formula & space group & system & measured & theory & result \\
\hline
L10 NiPt & P4/mmm & - & Ni0.5Pt0.5 (alloy, Fm-3m): ordered moment 0.28 μB (for Ni, magnetic diffuse neutron scattering) & GGA-PBEsol & density of states within about 0.4 eV of the Fermi level 1.419 states/eV per atom; spin polarisation near the Fermi level -40.52 %; largest spin moment on one atom 0.751 μB \\
cubic actinium dihydride (AcH$_{2}$) & Fm$\bar{3}$m, #225 & V$_{Ac}^{0}$, 48-atom simulation cell & - & optB88-vdW & density of states within about 0.4 eV of the Fermi level 0.285 states/eV per atom \\
rhombohedral CoAg intermetallic & R$\bar{3}$m, #166 & Cd$_{Ag}$, substitution level 1/16 & - & r²SCAN & density of states within about 0.4 eV of the Fermi level 0.583 states/eV per atom; spin polarisation near the Fermi level -53.84 %; net spin moment of the cell 29.65 μB; largest spin moment on one atom 2.045 μB \\
Pt3TeSe5 & Cm & - & - & optB88-vdW & density of states within about 0.4 eV of the Fermi level 0.281 states/eV per atom \\
rock-salt tin arsenide & - & P$_{As}$, substitution level 1/16 & - & DFT-LDA & density of states within about 0.4 eV of the Fermi level 0.340 states/eV per atom \\
tetragonal CoRu intermetallic & P4/mmm, #123 & - & - & WC & density of states within about 0.4 eV of the Fermi level 1.452 states/eV per atom; spin polarisation near the Fermi level 0.40 %; largest spin moment on one atom 0.676 μB \\
R8 germanium & R$\bar{3}$, #148 & Al$_{Ge}$ (site 1 of 2), substitution level 1/32 & - & GGA-PBEsol & density of states within about 0.4 eV of the Fermi level 0.156 states/eV per atom \\
trigonal GeGa$_{2}$Sb$_{2}$Te$_{7}$ & P3m1, #156 & - & - & r²SCAN & density of states within about 0.4 eV of the Fermi level 0.353 states/eV per atom \\
rutile iridium dioxide & - & O$_{i}^{0}$, 24-atom simulation cell & - & GGA-PBEsol & density of states within about 0.4 eV of the Fermi level 0.450 states/eV per atom \\
cubic palladium diselenide & - & - & - & AM05 & density of states within about 0.4 eV of the Fermi level 0.567 states/eV per atom \\
orthorhombic ordered Zr$_{0.25}$Ti$_{0.75}$Si$_{2}$ & Amm2, #38 & V$_{Si}^{0}$ (next to 2 Si, 4 Ti and 2 Zr), 36-atom simulation cell & - & r²SCAN & density of states within about 0.4 eV of the Fermi level 0.285 states/eV per atom \\
hexagonal TaMoCN & P$\bar{6}$m2, #187 & B$_{C}$, x_B = 12.5% & - & revTPSS & density of states within about 0.4 eV of the Fermi level 0.443 states/eV per atom \\